{"compound": "ZrS (zirconium sulfide)", "space_group": "P4/nmm", "system": "-1.6% biaxial strain in the (110) plane", "lab value": "unstrained ZrS (P4/nmm): a = 3.55, c = 6.31 Å (diffraction)", "method": "r2SCAN", "unit-cell parameter a [Å]": 3.581, "c-axis length [Å]": 5.466, "crystallographic density Dx [g/cc]": 5.843, "average nearest-neighbor distance [Å]": 2.579, "shortest Zr–X distance (X in the first shell) [Å]": 2.579, "distance from Zr to its farthest first-shell neighbor [Å]": 2.800}
{"compound": "FrKCl2 (francium potassium chloride)", "space_group": "R-3m", "method": "r2SCAN", "unit-cell parameter a [Å]": 4.700, "c-axis length [Å]": 23.75, "crystallographic density Dx [g/cc]": 3.650, "average nearest-neighbor distance [Å]": 3.286, "mean bond length at the Cl site for 6-fold coordination [Å]": 3.366}
{"compound": "Pb3Ge5 (lead germanide)", "space_group": "Amm2", "system": "+1.5% biaxial strain in the (010) plane", "method": "r2SCAN", "unit-cell parameter a [Å]": 4.425, "cell parameter along the b axis [Å]": 8.490, "c-axis length [Å]": 12.78, "crystallographic density Dx [g/cc]": 6.812, "average nearest-neighbor distance [Å]": 2.613, "shortest Pb–X distance (X in the first shell) [Å]": 2.707}
{"compound": "Cu2P (copper phosphide)", "space_group": "Fm-3m", "lab value": "Cu2P (phase not stated): density = 6.4 g/cm³", "method": "r2SCAN", "unit-cell parameter a [Å]": 5.446, "crystallographic density Dx [g/cc]": 6.500, "average nearest-neighbor distance [Å]": 2.358}
{"compound": "ordered Sr0.25Ca0.75S", "space_group": "P4/mmm", "method": "r2SCAN", "unit-cell parameter a [Å]": 4.100, "c-axis length [Å]": 11.56, "crystallographic density Dx [g/cc]": 2.870, "average nearest-neighbor distance [Å]": 2.845}
{"compound": "ordered Sr0.5Ca0.5Te", "space_group": "R-3m", "method": "r2SCAN", "unit-cell parameter a [Å]": 4.631, "c-axis length [Å]": 22.70, "crystallographic density Dx [g/cc]": 4.524, "average nearest-neighbor distance [Å]": 3.249}
{"compound": "ordered Mg0.25Cd0.75Te", "space_group": "I-42m", "method": "r2SCAN", "unit-cell parameter a [Å]": 6.533, "c-axis length [Å]": 13.06, "crystallographic density Dx [g/cc]": 5.194, "average nearest-neighbor distance [Å]": 2.811}
{"compound": "K2Li2ThO4 (potassium lithium thorium oxide)", "space_group": "C2/m", "method": "PBEsol", "unit-cell parameter a [Å]": 12.23, "cell parameter along the b axis [Å]": 3.617, "c-axis length [Å]": 8.559, "crystallographic density Dx [g/cc]": 4.515, "average nearest-neighbor distance [Å]": 2.165, "conventional unit-cell parameter β [degrees]": 131.0}
{"compound": "In2Ga4As3Sb3", "space_group": "P3m1", "method": "r2SCAN", "unit-cell parameter a [Å]": 4.281, "c-axis length [Å]": 20.96, "crystallographic density Dx [g/cc]": 5.483, "average nearest-neighbor distance [Å]": 2.545}
{"compound": "Sc2O", "space_group": "P-3m1", "method": "r2SCAN", "unit-cell parameter a [Å]": 3.224, "c-axis length [Å]": 5.190, "crystallographic density Dx [g/cc]": 3.763, "average nearest-neighbor distance [Å]": 2.237}
{"compound": "In3Al2P4Sb", "space_group": "Imm2", "system": "+0.8% uniaxial strain along [100]", "method": "HSE06", "unit-cell parameter a [Å]": 4.159, "cell parameter along the b axis [Å]": 4.151, "c-axis length [Å]": 29.20, "crystallographic density Dx [g/cc]": 4.244, "average nearest-neighbor distance [Å]": 2.495, "shortest In–X distance (X in the first shell) [Å]": 2.552}
{"compound": "RbCdSbBr3Cl3", "space_group": "P1", "system": "+1.6% uniaxial strain along [100]", "method": "r2SCAN", "unit-cell parameter a [Å]": 7.141, "cell parameter along the b axis [Å]": 7.049, "c-axis length [Å]": 7.325, "crystallographic density Dx [g/cc]": 3.469, "average nearest-neighbor distance [Å]": 2.767, "shortest Sb–X distance (X in the first shell) [Å]": 2.667}
{"compound": "ordered Ba0.5Sr0.5Al2O4", "space_group": "P-31m", "method": "HSE06", "unit-cell parameter a [Å]": 5.266, "c-axis length [Å]": 7.922, "crystallographic density Dx [g/cc]": 4.023, "average nearest-neighbor distance [Å]": 1.898}
{"compound": "LaLuCu2O2Se2", "space_group": "P4mm", "method": "HSE06", "unit-cell parameter a [Å]": 3.944, "c-axis length [Å]": 8.821, "crystallographic density Dx [g/cc]": 7.635, "average nearest-neighbor distance [Å]": 2.380}
{"compound": "ordered Sn0.75Ge0.25Se", "space_group": "Pm", "system": "-2.25% uniaxial strain along [010]", "method": "r2SCAN+rVV10", "unit-cell parameter a [Å]": 4.672, "cell parameter along the b axis [Å]": 3.952, "c-axis length [Å]": 11.41, "crystallographic density Dx [g/cc]": 5.871, "average nearest-neighbor distance [Å]": 2.673, "shortest Se–X distance (X in the first shell) [Å]": 2.554}
{"compound": "BaMgBiF (barium magnesium bismuth fluoride)", "space_group": "P4/nmm", "system": "+1% biaxial strain in the (001) plane", "lab value": "unstrained BaMgBiF (LaOAgS-type (1111) tetragonal, P4/nmm): a = 4.636, c = 9.86 Å (293 K, powder XRD)", "method": "r2SCAN", "unit-cell parameter a [Å]": 4.713, "c-axis length [Å]": 9.778, "crystallographic density Dx [g/cc]": 5.957, "average nearest-neighbor distance [Å]": 2.825, "shortest F–X distance (X in the first shell) [Å]": 2.693, "distance from F to its farthest first-shell neighbor [Å]": 2.693}
{"compound": "ordered Cd0.2Hg0.6Zn0.2Te", "space_group": "R3m", "method": "r2SCAN", "unit-cell parameter a [Å]": 4.582, "c-axis length [Å]": 56.19, "crystallographic density Dx [g/cc]": 6.913, "average nearest-neighbor distance [Å]": 2.783}
{"compound": "Na4RaP2 (sodium radium phosphide)", "space_group": "R-3m", "system": "-3% uniaxial strain along [1-100]", "method": "HSE06", "unit-cell parameter a [Å]": 4.811, "c-axis length [Å]": 26.46, "crystallographic density Dx [g/cc]": 3.500, "average nearest-neighbor distance [Å]": 2.929, "shortest Ra–X distance (X in the first shell) [Å]": 3.494, "distance from Ra to its farthest first-shell neighbor [Å]": 3.701}
{"compound": "CuSc2O (copper scandium oxide)", "space_group": "R3m", "system": "-3% biaxial strain in the (0001) plane", "method": "r2SCAN", "unit-cell parameter a [Å]": 3.072, "c-axis length [Å]": 20.56, "crystallographic density Dx [g/cc]": 5.024, "average nearest-neighbor distance [Å]": 2.346, "shortest Sc–X distance (X in the first shell) [Å]": 2.203, "distance from Sc to its farthest first-shell neighbor [Å]": 2.269}
{"compound": "intermetallic BaPtGaSn2", "space_group": "Fmm2", "method": "r2SCAN", "unit-cell parameter a [Å]": 6.760, "cell parameter along the b axis [Å]": 6.785, "c-axis length [Å]": 11.00, "crystallographic density Dx [g/cc]": 8.418, "average nearest-neighbor distance [Å]": 2.774, "mean bond length at the Ba site for 17-fold coordination [Å]": 3.651}
{"compound": "Sr2Pd3Ge (strontium palladium germanide)", "space_group": "R-3m", "method": "PBEsol", "unit-cell parameter a [Å]": 5.695, "c-axis length [Å]": 12.63, "crystallographic density Dx [g/cc]": 7.965, "average nearest-neighbor distance [Å]": 2.810}
{"compound": "ZnO (zinc oxide)", "space_group": "P6_3mc", "lab value": "ZnO (zincite, P63mc): density = 5.61 g/cm³", "method": "HSE06", "unit-cell parameter a [Å]": 3.235, "c-axis length [Å]": 26.34, "crystallographic density Dx [g/cc]": 5.662, "average nearest-neighbor distance [Å]": 1.978, "shortest Zn–X distance (X in the first shell) [Å]": 1.976, "distance from Zn to its farthest first-shell neighbor [Å]": 1.981}
{"compound": "ordered In0.8Al0.2P0.8Sb0.2", "space_group": "Imm2", "system": "-0.75% uniaxial strain along [010]", "method": "HSE06", "unit-cell parameter a [Å]": 4.198, "cell parameter along the b axis [Å]": 4.166, "c-axis length [Å]": 29.82, "crystallographic density Dx [g/cc]": 4.661, "average nearest-neighbor distance [Å]": 2.538, "shortest P–X distance (X in the first shell) [Å]": 2.423}
{"compound": "HfGe (hafnium germanide)", "space_group": "Pnma", "lab value": "a = 7.066 Å (polycrystal, powder X-ray diffraction, on the paper's own axes)", "method": "r2SCAN", "unit-cell parameter a [Å]": 6.956, "cell parameter along the b axis [Å]": 3.921, "c-axis length [Å]": 5.326, "crystallographic density Dx [g/cc]": 11.48, "average nearest-neighbor distance [Å]": 2.683, "mean bond length at the Ge site for 9-fold coordination [Å]": 2.769}
{"compound": "WGe2 (tungsten germanide)", "space_group": "I4/mmm", "lab value": "a = 3.32, c = 8.192 Å (β, C11b MoSi2-type, high-pressure synthesised phase), density = 12.1 g/cm³ (MoSi2 type, X-ray density, Ge-rich limit of homogeneity range, X-ray powder diffraction)", "method": "r2SCAN", "unit-cell parameter a [Å]": 3.323, "c-axis length [Å]": 8.181, "crystallographic density Dx [g/cc]": 12.10, "average nearest-neighbor distance [Å]": 2.670, "shortest Ge–X distance (X in the first shell) [Å]": 2.656, "distance from Ge to its farthest first-shell neighbor [Å]": 2.762}
{"compound": "VPdNi2Ge2 (vanadium palladium nickel germanide)", "space_group": "P4mm", "system": "at 15 GPa", "method": "r2SCAN", "unit-cell parameter a [Å]": 3.490, "c-axis length [Å]": 6.102, "crystallographic density Dx [g/cc]": 9.385, "average nearest-neighbor distance [Å]": 2.364, "shortest Ni–X distance (X in the first shell) [Å]": 2.328, "distance from Ni to its farthest first-shell neighbor [Å]": 2.783}
{"compound": "Ag4S3O3", "space_group": "P1", "method": "r2SCAN", "unit-cell parameter a [Å]": 4.193, "cell parameter along the b axis [Å]": 5.942, "c-axis length [Å]": 7.326, "crystallographic density Dx [g/cc]": 5.698, "average nearest-neighbor distance [Å]": 2.115, "shortest Ag–X distance (X in the first shell) [Å]": 1.991}
{"compound": "ZnPt2Si2 (zinc platinum silicide)", "space_group": "C2/m", "method": "r2SCAN", "unit-cell parameter a [Å]": 5.486, "cell parameter along the b axis [Å]": 6.837, "c-axis length [Å]": 4.507, "crystallographic density Dx [g/cc]": 10.58, "average nearest-neighbor distance [Å]": 2.459, "mean bond length at the Pt site for 9-fold coordination [Å]": 2.616}
{"compound": "ordered TlCl0.4Br0.6", "space_group": "C2/m", "method": "r2SCAN", "unit-cell parameter a [Å]": 15.45, "cell parameter along the b axis [Å]": 4.662, "c-axis length [Å]": 11.35, "crystallographic density Dx [g/cc]": 6.213, "average nearest-neighbor distance [Å]": 3.256, "conventional unit-cell parameter β [degrees]": 119.4}
{"compound": "InAl3As4", "space_group": "P-43m", "method": "r2SCAN", "unit-cell parameter a [Å]": 5.779, "crystallographic density Dx [g/cc]": 4.263, "average nearest-neighbor distance [Å]": 2.486, "shortest Al–X distance (X in the first shell) [Å]": 2.469, "distance from Al to its farthest first-shell neighbor [Å]": 2.469}
{"compound": "intermetallic PdCu2Sn2", "space_group": "P-6m2", "method": "r2SCAN", "unit-cell parameter a [Å]": 4.436, "c-axis length [Å]": 5.276, "crystallographic density Dx [g/cc]": 8.695, "average nearest-neighbor distance [Å]": 2.562}
{"compound": "BeZn4SSe4", "space_group": "R3m", "method": "r2SCAN", "unit-cell parameter a [Å]": 3.898, "c-axis length [Å]": 47.86, "crystallographic density Dx [g/cc]": 4.893, "average nearest-neighbor distance [Å]": 2.349}